According to GGA-PBE, CoPtPdMn (Pmmm) has a density of states within about 0.4 eV of the Fermi energy of 1.037 states/eV per atom and a maximum site-projected spin moment of 3.538 μB. According to HSE, NaCuSe (P4/nmm) (-1.2% uniaxial strain along [110]) has a computed bandgap energy of 1.26 eV. At the GGA-PBEsol level, Ti4PdPt3Sn4 (P-43m) shows a cell volume per atom of 19.4 A^3/atom. According to revTPSS, a freestanding sheet of ordered GaSe0.5S0.5 (uniaxial Δa/a0 = +2%, with a the shortest lattice vector) (remark: doubtful) has an electron affinity χ of 3.94 eV. According to GGA-PBEsol, AgCu5Sn2 (Amm2) has a density of states within about 0.2 eV of the Fermi energy of 0.255 states/eV per atom. According to MACE-MPA-0 (machine-learned potential), Na2SrGeS4 (I-42m) (+3% strain applied along the [001] axis) has a strain energy of 3.069 meV per atom and an applied uniaxial stress (σ > 0 for tension) of 1.284 GPa. According to HSE06@PBE, InGa3N4 (Cm) (+0.5% biaxial strain in the (100) plane) has a computed bandgap energy of 1.92 eV. As measured, In0.25Ga0.75N (alloy, wurtzite, P63mc) has a band gap of 2.71 eV (film, spectroscopic ellipsometry). At the AM05 level, Ti3NiPd2Ge3 (Amm2) (remark: doubtful: it includes the strain energy of another functional's geometry) shows a heat of formation of -0.73 eV per atom. According to r²SCAN, Sr2ScReO6 (Fm-3m) (remark: doubtful) has a net spin moment of 0.20 μB per atom. According to optB88-vdW, TiWS3Se (P3m1) has a heat of formation of -1.11 eV per atom. According to r²SCAN, BaCaHf2O6 (P4/mmm) has a computed bandgap energy of 4.17 eV. According to GGA-PBE, a sheet of Hf2Zr2Se3S5 (+3% biaxial strain in its plane) has an ionization energy of 6.22 eV.